Simulation summary

| crystal | space group | case | measured | method | remark | result |
|---|---|---|---|---|---|---|
| Ga3Mn | P42/mnm, No. 136 | - | - | r2SCAN meta-GGA | - | largest atomic moment 2.08 μB; magnetisation 0.00 T; size of the spin polarisation at Fermi level 0.00 %; lead of parallel spins over the best other order -39 meV per magnetic atom |
| ordered Mg0.5Zn0.5S | P-4m2, No. 115 | (113) facet | - | r2SCAN meta-GGA | - | surface energy 0.8 J/m² |
| L11 CuNi | - | - | - | DFT (PBEsol) | - | density 9.44 g/cm³; energy above competing phases 11 meV/atom; states at Fermi level 0.78 per eV per atom |
| o-triiron boride | - | (120) facet | - | r2SCAN meta-GGA | - | surface energy 2.9 J/m² |
| Nb7LaO12 | P21/c, No. 14 | - | - | HSE06 hybrid DFT | - | calculated least direct gap 1.21 eV; calculated band gap with spin-orbit coupling 1.20 eV |
| InPd2Ba | Pnma, No. 62 | - | - | DFT-LDA | - | bulk modulus 70 GPa |
| Al4SiC4 | P63mc | - | - | G0W0 with the Wannier-Mott model (from r2SCAN) | with the binding by the Wannier-Mott model | energy of the lowest direct exciton by G0W0 and the Bethe-Salpeter equation 2.86 eV |
| AgNa4Cl5 | Immm, No. 71 | - | - | r2SCAN+rVV10 | - | shear modulus 16 GPa; Young's modulus 42 GPa |
| potassium difluorophosphate | Pnma, No. 62 | - | - | r2SCAN meta-GGA | - | density 2.51 g/cm³; energy above competing phases 4 meV/atom; cohesive energy 4.65 eV/atom |
| Mg2CaSb2 | P-3m1, No. 164 | - | - | HSE06 hybrid DFT | - | calculated least direct gap 2.06 eV |
| SnGa2MgN4 | I-4, No. 82 | - | - | r2SCAN meta-GGA | - | shear modulus 85 GPa; Young's modulus 218 GPa |
| Ni4GdSi | Cmmm, No. 65 | - | saturation moment per atom = 1.2 μB (powder, 5 K, magnetisation in 50 kOe) | r2SCAN meta-GGA | the magnetic order is undecided | net moment 1.2 μB per atom |
| K2CaP2O6 | C2/m | - | - | r2SCAN meta-GGA | - | bulk modulus 63 GPa |
| KSbO2 | C2/c, No. 15 | - | - | r2SCAN meta-GGA | - | volume 19 Å³ per atom |
| Sb3AsTe3 | R-3m, No. 166 | - | - | HSE06 hybrid DFT | without spin-orbit coupling | calculated band gap 0.0 eV |
| NiCaGe | P4/nmm, No. 129 | - | - | r2SCAN meta-GGA | - | density 4.98 g/cm³; energy above competing phases 21 meV/atom; cohesive energy 4.10 eV/atom; states at Fermi level 0.70 per eV per atom |
| ye'elimite (Ca4Al6O12(SO4)) | I-43m | - | - | HSE06 hybrid DFT | - | calculated band gap 6.5 eV |
| Al2MoTi3 | P-3m1, No. 164 | - | - | r2SCAN meta-GGA | - | energy of formation -0.4 eV per atom |
| GaSnO3 | P-31m | - | - | DFT (PBEsol) | - | volume 15 Å³ per atom |
| Sr7ZrB6O18 | R-3, No. 148 | - | - | r2SCAN meta-GGA | - | bulk modulus 44 GPa |
| Mn7GaN2 | P4/mmm | - | - | r2SCAN+DMFT at 600 K with a fixed double counting | - | magnetic ions' share of the states at the poorer edge of the gap by DMFT, taken as 0 if there is no gap or a wide band sets it 0.00 %; mean lasting moment of the Mn atoms by DMFT 2.89 μB |
| GaTcV | P4/mmm, No. 123 | - | - | r2SCAN meta-GGA | - | shear modulus 64 GPa; Young's modulus 172 GPa |
| Sr5Cr3F19 | P1 | - | - | r2SCAN meta-GGA | - | gain of a spin spiral over the lowest collinear order 0.0 meV per magnetic atom; angle from collinear of the spiral's nearest spins that turn 0.00 °; twist of the spin spiral 0 ° per nm |
| SnTi3O8 | P2, No. 3 | - | - | r2SCAN meta-GGA | - | density 5.07 g/cm³; energy above competing phases 23 meV/atom; cohesive energy 6.28 eV/atom |
| Zn3Ta2O8 | C2/c | - | - | r2SCAN meta-GGA | - | bulk modulus 133 GPa |
| Al2GeSe | I-42d, No. 122 | - | - | a fit to the RPA's screening (on r2SCAN's bands) | - | inverse range of the screening 1.15 Å⁻¹ |
| Mn4SrO8 | C2/m, No. 12 | - | - | r2SCAN meta-GGA | - | largest atomic moment 3.22 μB; magnetisation 0.00 T; lead of parallel spins over the best other order -16 meV per magnetic atom |
| Mn3NaS6 | P-3m1, No. 164 | - | - | r2SCAN+rVV10 | - | density 3.52 g/cm³; energy above competing phases 42 meV/atom; cohesive energy 3.90 eV/atom; states at Fermi level 0.30 per eV per atom |
| YKO2 | R-3m, No. 166 | - | - | HSE06 hybrid DFT | - | calculated band gap 5.6 eV |
| cobalt blue (CoAl2O4) | - | - | - | a learned potential, Reuss's bound at 300 K, on a structure that the potential relaxed and DFT didn't | - | Reuss bulk modulus at 300 K by a learned potential 210.4 GPa |
| SrCu3Ru4O12 | Im-3 | - | - | r2SCAN meta-GGA | - | energy of formation -1.3 eV per atom |
| Tl2ZrSe3 | P21/m | - | - | HSEsol | - | energy of formation -1.0 eV per atom |